Simulation summary

niobium arsenide (NbAs) (space group I41md), on the lattice of NbP by PBEsol (remark: without LO-TO splitting) -> highest phonon wavenumber at q = 0 (without LO–TO splitting) 315 cm⁻¹; vs experimental value: NbAs (I41md): highest zone-centre phonon 268 cm⁻¹ (at room temperature, by Raman spectroscopy, on a single crystal)
Cu2SnPd (space group P-6m2) by PBE (remark: without LO-TO splitting) -> highest phonon wavenumber at q = 0 (without LO–TO splitting) 260 cm⁻¹
In6P2As3Sb (space group Cm) by GFN1-xTB (tight binding) (remark: without LO-TO splitting) -> highest phonon wavenumber at q = 0 (without LO–TO splitting) 336 cm⁻¹
chalcopyrite cadmium germanium arsenide by PBEsol (remark: without LO-TO splitting) -> highest phonon wavenumber at q = 0 (without LO–TO splitting) 261 cm⁻¹; vs experimental value: highest zone-centre phonon 274 cm⁻¹ (at room temperature, by Raman scattering, on a slice of an ingot)
ordered Si0.5Ge0.5C (space group P-6m2), -1.5% biaxial strain in the (10-10) plane by GFN1-xTB (tight binding) (remark: without LO-TO splitting) -> highest phonon wavenumber at q = 0 (without LO–TO splitting) 904 cm⁻¹
InTe (space group Fm-3m), at 1 GPa by PBEsol (remark: without LO-TO splitting) -> highest phonon wavenumber at q = 0 (without LO–TO splitting) 96 cm⁻¹
orthorhombic calcium bromide, -2.4% biaxial strain in the (100) plane by PBEsol (remark: without LO-TO splitting) -> highest phonon wavenumber at q = 0 (without LO–TO splitting) 226 cm⁻¹
InPO3 (space group R32) by PBE (remark: without LO-TO splitting) -> highest phonon wavenumber at q = 0 (without LO–TO splitting) 498 cm⁻¹